r2SCAN0 gives cubic KTaF$_{6}$ (space group Fm$\bar{3}$m) a mean atomic volume of 23.3 Å³/atom.
Experimentally, HgF2 (Fm-3m) has a volume of 14.17 Å³/atom (diffraction). DFT (r2SCAN) predicts that tetragonal HgF$_{2}$ (space group I$\bar{4}$2d) has a mean atomic volume of 17.9 Å³/atom.
DFT (r2SCAN) gives orthorhombic UNiGa$_{2}$ (space group Cmcm) a mean atomic volume of 17.2 Å³/atom.
r2SCAN+rVV10 gives trigonal Sc$_{3}$SBr$_{7}$ (space group P3m1) a mean atomic volume of 28.1 Å³/atom.
DFT (r2SCAN) gives monoclinic Th$_{9}$B$_{2}$C$_{4}$ (space group P2/m) a mean atomic volume of 22.3 Å³/atom.
DFT (r2SCAN) gives trigonal Cs$_{2}$HgSn (space group P3$_{1}$21) a mean atomic volume of 52.0 Å³/atom.
DFT (PBE) predicts that hexagonal Y$_{2}$ScB$_{6}$ (space group P6/mmm) has a mean atomic volume of 11.4 Å³/atom.
hybrid DFT (HSE06) predicts that tetragonal MgPuO$_{2}$(OH)$_{4}$·2H$_{2}$O (space group I4) has a mean atomic volume of 8.5 Å³/atom.
Experiment gives NiTe (P63/mmc) a volume of 18.15 Å³/atom (diffraction). DFT (r2SCAN) gives rhombohedral NiTe (space group R3m) a mean atomic volume of 19.1 Å³/atom.
DFT (r2SCAN) gives SrRh3Cu2 (space group P6/mmm) a mean atomic volume of 16.7 Å³/atom.
hybrid DFT (HSE06) gives monoclinic Pb(BF$_{4}$)$_{2}$ (space group C2/m) a mean atomic volume of 12.3 Å³/atom.
DFT (r2SCAN) gives SrRu2Si2 (space group I4/mmm) a mean atomic volume of 18.4 Å³/atom.
DFT (r2SCAN) gives hexagonal EuIr$_{2}$ (space group P6$_{3}$/mmc) a mean atomic volume of 18.4 Å³/atom.
hybrid DFT (HSE06) predicts that VTcF6 (space group R-3) has a mean atomic volume of 14.8 Å³/atom.
DFT (r2SCAN) predicts that trigonal Ba$_{2}$MnTcO$_{6}$ (space group P$\bar{3}$m1) has a mean atomic volume of 13.3 Å³/atom.
DFT (r2SCAN) predicts that monoclinic LuHf$_{2}$TaO$_{8}$ (space group C2) has a mean atomic volume of 11.5 Å³/atom.
DFT (r2SCAN) gives NaMnSeS (space group Pmmn) a mean atomic volume of 20.2 Å³/atom.
r2SCAN+rVV10 gives rhombohedral AlGeSe (space group R$\bar{3}$m) a mean atomic volume of 24.2 Å³/atom.
DFT (r2SCAN) predicts that triclinic NaNi$_{2}$FeO$_{6}$ (space group P1) has a mean atomic volume of 11.8 Å³/atom.
r2SCANh predicts that orthorhombic BeScAlS$_{4}$ (space group Pnma) has a mean atomic volume of 18.1 Å³/atom.
DFT (r2SCAN) predicts that monoclinic BaZnS$_{2}$ (space group C2/c) has a mean atomic volume of 25.1 Å³/atom.
r2SCAN+rVV10 predicts that hexagonal Rb$_{2}$NaP (space group P6$_{3}$/mmc) has a mean atomic volume of 33.0 Å³/atom.
r2SCAN+rVV10 gives NdSn4Sb5 (space group R-3m) a mean atomic volume of 29.6 Å³/atom.
DFT (r2SCAN) gives TaV2C2 (space group P63/mmc) a mean atomic volume of 11.2 Å³/atom.